Computed values

Crystal  Symmetry  System  Method  Volume [Å³ per atom]  lab value
ScZrGe4  F-43m  -  DFT-PBEsol  18.2  -
Cs2CaBr2I2  I4/mmm  -  PET-OMat-S (machine-learned potential)  46.6  -
rock salt ScN  Fm-3m  +4.5% uniaxial strain along [111]  SCAN  11.7  unstrained ScN (Fm-3m): volume = 10.94 Å³/atom (diffraction)
Au4Al  I4/m  -  DFT (LDA)  16.2  Au4Al (P213): volume = 16.59 Å³/atom (diffraction)
TiVMo2N2  Imm2  -  DFT (LDA)  11.1  -
WOCl4  I4  +0.5% biaxial strain in the (001) plane  r2SCAN+rVV10  23.3  unstrained WOCl4 (I4): volume = 23.94 Å³/atom (diffraction)
Zn5CdTe6  P31m  -  bond-order (force field)  28.4  -
rock salt BaO  -  -  DFT-r2SCAN  21.3  -
Au5Ag  P4/mmm  -  DFT (LDA)  16.5  -
YCu4Zn2  I4/mmm  -  r2SCAN+SOC  14.4  -
1T-PdSe2  -  at 15 GPa  r2SCAN-L  17.6  PdSe2 (Pbca) at ambient pressure: volume = 21.20 Å³/atom (diffraction)
AlB2N3  P-4m2  +0.5% biaxial strain in the (001) plane  DFT-HSE06  7.2  -